211 MAX phase V$_2$AlC, at 12 GPa | DFT-PBEsol | a-axis length 2.823 Å | lattice parameter c 12.79 Å | volumetric mass density 5.301 g/cm^3 | avg. NN distance r$_{NN}$ 2.141 Å | minimum first-shell distance around V 1.973 Å | maximum first-shell bond length around vanadium 1.973 Å; vs experimental value: V2AlC (MAX phase, P63/mmc) at ambient pressure: density = 4.87 g/cm³ (single crystal, theoretical density from lattice constants); V2AlC (P63/mmc) at ambient pressure: a = 2.911, c = 13.101 Å (single crystal, single-crystal X-ray diffraction)
rock-salt YS in Fm-3m, -1% uniaxial strain along [110] | DFT (r2SCAN) | DOS within ~0.2 eV of E$_F$ 0.441 states/eV per atom | mean Fermi speed 8.966 10⁵ m/s | free-carrier plasma energy averaged over all directions 6.905 eV | bulk resistivity × MFP, directional mean 9.926 10⁻¹⁶ Ω m² | strain energy per atom 0.457 meV per atom | σ (uniaxial, tension positive) -0.758 GPa